Q: What does PBEsol ΔSCF, scaled to measurement give for Rb<sub>2</sub>GdScO<sub>4</sub> [P-31m, No. 162] (site: Gd1)?
A: The estimated position of the lowest-energy 4f–5d absorption of trivalent cerium is 2.12 eV.

Task: estimate the r2SCAN result for BiReO<sub>4</sub> [Cmcm, No. 63].
Answer: bulk modulus B<sub>0</sub> 147 GPa

Q: What does r2SCAN give for Ti<sub>2</sub>AuC MAX phase?
A: The E<sub>form</sub> is -0.73 eV/atom.

Q: What does r2SCAN give for Ti<sub>2</sub>CdN [P6<sub>3</sub>/mmc, No. 194]?
A: The volume is 14.2 Å3/atom.